[PET-MAD-S 1.6 (machine-learned potential)] tetragonal SrZnAsF (P4/nmm, No. 129): κ_l,avg (300 K) = 3.950 W/mK, κ_ph(300 K) perpendicular to the c axis = 4.622 W/mK, κ_L along the c axis at 300 K = 2.604 W/mK, average κ_L at 300 K (isotopically pure) = 3.972 W/mK
[M06-2X] cubic BaSrAuBi (F-43m, No. 216): theoretical electronic band gap = 2.53 eV
[DFT (LDA)] rhombohedral MgSrF2 (R-3m, No. 166): B_0 = 53 GPa
[DFT-PBEsol] Sc2ZrGa (P4/mmm): average DOS within approximately ±0.2 eV of the Fermi level = 0.956 states/eV per atom, mean Fermi speed = 2.815 10⁵ m/s, Hill-averaged shear modulus G_H = 46.44 GPa, VRH-averaged elastic modulus E = 116.7 GPa, elastic tensor component C11 = 128.4 GPa, elastic tensor component C12 = 45.67 GPa
[DFT-r2SCAN] tetragonal CuCd2GaO4 (I-42m, No. 121) (remark: without LO-TO splitting): maximum zone-center phonon frequency (no LO-TO splitting) = 621 cm⁻¹
[PBEsol+SOC] orthorhombic Mn3Ga2Al (Cmmm, No. 65), sheared by +4.5% between the [010] and [001] axes: net magnetization = 1.25 Bohr magnetons per atom
[HISS+SOC] hexagonal La2NiCuGe2 (P-6m2, No. 187): atomic volume = 21.7 Å3/atom
[N12-SX] Ba2Mg2As2O (P63/mmc), on the lattice of Ba2Mg2Sb2O: theoretical E_g^dir = 1.480 eV
[DFT-PBEsol] tetragonal Hf2LiIn (P4/mmm, No. 123): direction-averaged ρλ = 24.25 10⁻¹⁶ Ω m², resistivity–mean free path product in the basal plane = 26.48 10⁻¹⁶ Ω m², ρ_0 × λ (∥ c) = 20.75 10⁻¹⁶ Ω m², Poisson's ratio (Hill) = 0.317, polycrystalline P-wave velocity = 3.713 km/s, speed of sound (shear waves, polycrystal) = 1.923 km/s
[HSE06+D3(BJ)] Ag2ThBr6 (P-31m): elastic tensor component C33 = 29.85 GPa, elastic tensor component C44 = 6.63 GPa, Poisson's ratio (Hill) = 0.323
[MACE-MPA-0 (machine-learned potential)] hexagonal Ag3Si (P63/mmc, No. 194): atomic volume = 17.0 Å3/atom
[DFT (LDA)] CrN (P-6m2): atomic volume = 7.6 Å3/atom [expt.: CrN (Fm-3m): volume = 8.92 Å³/atom (diffraction)]
[SevenNet-l3i5 (machine-learned potential)] rhombohedral Na2PbCdCl6 (R3, No. 146), uniaxial strain ∥ [1-100]: +1%: atomic volume = 27.9 Å3/atom
[DFT-PBEsol] tetragonal Lu2NBi (P4/nmm, No. 129): atomic volume = 21.2 Å3/atom
[SCAN+rVV10] monoclinic Au2HgSiS3Te (Cm, No. 8), biaxially strained by +1.5% in the (001) plane: strain-induced change in total energy = 0.978 meV per atom, direction-averaged in-plane stress σ_ip (positive for tension) = 0.276 GPa
[r²SCAN+rVV10] CaHfNi2 (P4/mmm): atomic volume = 17.6 Å3/atom